Q: What does MACE-MPA-0 (machine-learned potential) give for Hf<sub>2</sub>SnGeO<sub>8</sub> (space group Immm) (at 10 GPa)?
A: The volume per atom is 11.4 Å3/atom.

Q: What does LDA give for Si2CGe (space group P3m1) (-1.2% uniaxial strain along [0001])?
A: The volume per atom is 14.5 Å3/atom.

Task: estimate the PBEsol result for Ga<sub>2</sub>AlPAs<sub>2</sub> (space group I-4m2) (-3.6% biaxial strain in the (100) plane).
Answer: c 16.16 Å, crystal density 4.616 g cm⁻³, average nearest-neighbour interatomic distance 2.364 Å, min. As–1NN distance 2.390 Å, longest As bond length in the first coordination shell 2.422 Å and ε<sub>⊥</sub> (normal to the (100) plane) 2.452 %

Task: estimate the PBEsol result for AuCuSn<sub>2</sub> (space group P-3m1) (+1.2% uniaxial strain along [0001]) (remark: doubtful).
Answer: uniaxial tensile stress (negative in compression) 1.560 GPa

Q: What does HSE06 give for HfPtSe<sub>4</sub> (space group P2/m) (remark: doubtful)?
A: The theoretical E<sub>g</sub>^dir is 1.195 eV.

Task: estimate the PBEsol result for K<sub>2</sub>AgBi (space group Cmcm) (-1.5% uniaxial strain along [100]).
Answer: theoretical band gap 0.70 eV

Q: What does LAK give for AuZn<sub>2</sub> (space group I4/mmm) (+2.25% uniaxial strain along [110])?
A: The electronic DOS in a window of about ±0.2 eV centered on the Fermi energy is 0.245 states/eV per atom and the average v<sub>F</sub> is 12.72 10⁵ m/s.

In experiments on Al0.5In0.5N (alloy, wurtzite, P63mc), the optical gap is 2.56 eV (film, sputtered on sapphire, degenerate n-type 10^20-10^21 cm-3, Burstein-Moss shifted).
Q: What does PBE give for AlInN<sub>2</sub> (space group Cmmm)?
A: The theoretical E<sub>g</sub>^dir is 1.860 eV.

Task: estimate the r2SCAN result for CaZn<sub>2</sub>Cu<sub>3</sub> (space group Cmmm) (-1.5% uniaxial strain along [100]).
Answer: length of lattice vector a 5.146 Å, lattice constant b 8.861 Å, c 4.100 Å, crystal density 6.422 g cm⁻³, average nearest-neighbour interatomic distance 2.593 Å and min. Ca–1NN distance 2.952 Å

Q: What does PBEsol give for AlB2N2P (space group P3m1)?
A: The lowest zone-center optical phonon frequency (negative if imaginary) is 197.1 cm^-1.

Task: estimate the PBE result for KLiTa2O6 (space group Pmm2).
Answer: length of lattice vector a 4.004 Å, lattice constant b 8.002 Å, c 4.041 Å, crystal density 6.464 g cm⁻³ and average nearest-neighbour interatomic distance 2.033 Å

Measurements on Mg2Ge (Fm-3m) find a band gap of 0.55 eV (polycrystal, thermal gap, extrapolated to 0 K).
Task: estimate the HSEsol result for antifluorite Mg<sub>2</sub>Ge (space group Fm-3m).
Answer: theoretical band gap 0.49 eV

Q: What does r2SCAN give for La<sub>3</sub>GdPt<sub>4</sub>Bi<sub>4</sub> (space group P-43m) (+1.5% uniaxial strain along [001])?
A: The largest on-site spin moment is 7.055 μB.

Q: What does r2SCAN+D3(BJ) give for WTiSe<sub>2</sub>Te<sub>2</sub> (space group P3m1)?
A: The electronic DOS in a window of about ±0.2 eV centered on the Fermi energy is 0.211 states/eV per atom.

Measurements on SnSb2Te4 (R-3m) at ambient pressure find a volume of 31.94 Å³/atom (diffraction).
Q: What does PBE give for SnSb<sub>2</sub>Te<sub>4</sub> (space group I-4m2) (at 4 GPa)?
A: The volume per atom is 31.4 Å3/atom.

Experimentally, YNi2Si2 (I4/mmm) has a volume of 14.97 Å³/atom (diffraction).
Task: estimate the PET-OMat-S (machine-learned potential) result for YNi<sub>2</sub>Si<sub>2</sub> (space group I4/mmm).
Answer: volume per atom 14.9 Å3/atom